Simulation summary

Task: estimate the PBEsol result for Pb2AlNbO6 in Fm-3m.
Answer: mean atomic volume 12.0 Å³ per atom

Task: estimate the r2SCAN result for Zr2TaC2N in I4/mmm.
Answer: mean atomic volume 12.1 Å³ per atom

In the lab, CsPbF3 (Pm-3m) shows a volume of 22.12 Å³/atom (diffraction).
Task: estimate the MS-PBEl result for cubic cesium lead fluoride.
Answer: mean atomic volume 23.7 Å³ per atom

Task: estimate the PET-OMAD-S (machine-learned potential) result for Ge3Si in P-4m2 (uniaxial strain ∥ [001]: +1.5%).
Answer: mean atomic volume 22.1 Å³ per atom

Q: What does PET-MAD-S 1.6 (machine-learned potential) give for HfIrCu in Cmcm?
A: The mean atomic volume is 16.0 Å³ per atom.

Task: estimate the r2SCAN+SOC result for WGe5C6 in C222.
Answer: mean atomic volume 12.4 Å³ per atom

Task: estimate the PBEsol result for strontium aluminum niobate in I4/m.
Answer: mean atomic volume 11.7 Å³ per atom

Q: What does r2SCAN give for thallium hexafluoroantimonate in R-3m?
A: The mean atomic volume is 16.7 Å³ per atom.

Q: What does r2SCAN give for K2Mg2Si2O7 in P-31m (at 3 GPa)?
A: The mean atomic volume is 11.1 Å³ per atom.

Q: What does SevenNet-l3i5 (machine-learned potential) give for Ba2FO3Sc in P4/nmm?
A: The mean atomic volume is 17.4 Å³ per atom.

Task: estimate the PBEsol result for Al2BGa2P5 in R3m (biaxially strained by +1% in the (10-10) plane).
Answer: mean atomic volume 18.8 Å³ per atom

Experiment gives unstrained TaC (Fm-3m) a volume of 11.04 Å³/atom (diffraction).
Task: estimate the r2SCAN+SOC result for rock-salt tantalum carbide in Fm-3m (uniaxial strain ∥ [110]: +1.5%).
Answer: mean atomic volume 11.2 Å³ per atom

Q: What does r2SCAN+SOC give for CGeSi10 in Cm?
A: The mean atomic volume is 18.5 Å³ per atom.

Task: estimate the r2SCAN+SOC result for Ag4Au2TaNbS8 in P-4m2 (-2% biaxial strain in the (001) plane).
Answer: mean atomic volume 26.2 Å³ per atom

Task: estimate the PET-OMat-S (machine-learned potential) result for CrIr3 in Pm-3m (biaxially strained by +0.75% in the (110) plane).
Answer: mean atomic volume 14.1 Å³ per atom

Task: estimate the SCAN+rVV10 result for CsKScInCl6 in R3.
Answer: mean atomic volume 30.8 Å³ per atom

In experiments on Cu2O (Pn-3m), the volume is 12.97 Å³/atom (diffraction).
Q: What does r2SCAN give for Cu2O in Pn-3m?
A: The mean atomic volume is 12.8 Å³ per atom.

Experimentally, unstrained AsNbSi (P4/nmm) has a volume of 16.04 Å³/atom (diffraction).
Q: What does PBEsol give for AsNbSi in P4/nmm (biaxially strained by -1% in the (110) plane)?
A: The mean atomic volume is 15.6 Å³ per atom.

Experimentally, unstrained C (R-3m) has a volume of 8.74 Å³/atom (diffraction).
Task: estimate the GFN1-xTB (tight binding) result for rhombohedral graphite (carbon) (biaxially strained by -3.6% in the (0001) plane).
Answer: mean atomic volume 8.0 Å³ per atom

When unstrained NbRhSn (F-43m) is measured, the volume is 19.21 Å³/atom (diffraction).
Task: estimate the PET-MAD-S 1.6 (machine-learned potential) result for NbRhSn in F-43m (uniaxial strain ∥ [111]: +0.75%).
Answer: mean atomic volume 19.6 Å³ per atom

Measurements on unstrained MoP (P-6m2) find a volume of 14.35 Å³/atom (diffraction).
Task: estimate the r2SCAN result for hexagonal molybdenum phosphide (biaxially strained by +1% in the (11-20) plane).
Answer: mean atomic volume 14.6 Å³ per atom

In the lab, SO2 (Aea2) shows a volume of 18.45 Å³/atom (143 K, diffraction).
Task: estimate the r2SCAN+D3(BJ) result for sulfur dioxide in P1 (remark: doubtful: two programs disagree under rVV10).
Answer: mean atomic volume 17.9 Å³ per atom

Task: estimate the LDA result for AlNaO6Pb2 in R3.
Answer: mean atomic volume 11.8 Å³ per atom

Task: estimate the LDA result for Cs2AgAuTe2 in P-6m2 (+1% uniaxial strain along [0001]).
Answer: mean atomic volume 34.5 Å³ per atom

Task: estimate the PBEsol result for C6PbSi5 in P-4m2.
Answer: mean atomic volume 11.4 Å³ per atom

Task: estimate the PBEsol result for Ge2P6SiZn3 in C2.
Answer: mean atomic volume 19.3 Å³ per atom

Task: estimate the r2SCAN+D3(BJ)-ATM result for Au8F6S in R-3.
Answer: mean atomic volume 16.1 Å³ per atom

Q: What does HSE06 give for Al7P2As4Sb in R3m?
A: The mean atomic volume is 23.1 Å³ per atom.

Task: estimate the OFR2 result for IrRhW2 in Cmmm.
Answer: mean atomic volume 14.7 Å³ per atom

Task: estimate the r2SCAN result for Au2In2S3Se in Cm.
Answer: mean atomic volume 26.9 Å³ per atom

Task: estimate the WC result for AsNa3Sb2Sr3 in P-62m (pressurized to 1.5 GPa).
Answer: mean atomic volume 28.5 Å³ per atom

Q: What does PBEsol+D4 give for Li4Na2PSb in Pmm2 (remark: doubtful: it relaxed to a cell whose proportions differ from the given one's by over 8%)?
A: The mean atomic volume is 19.5 Å³ per atom.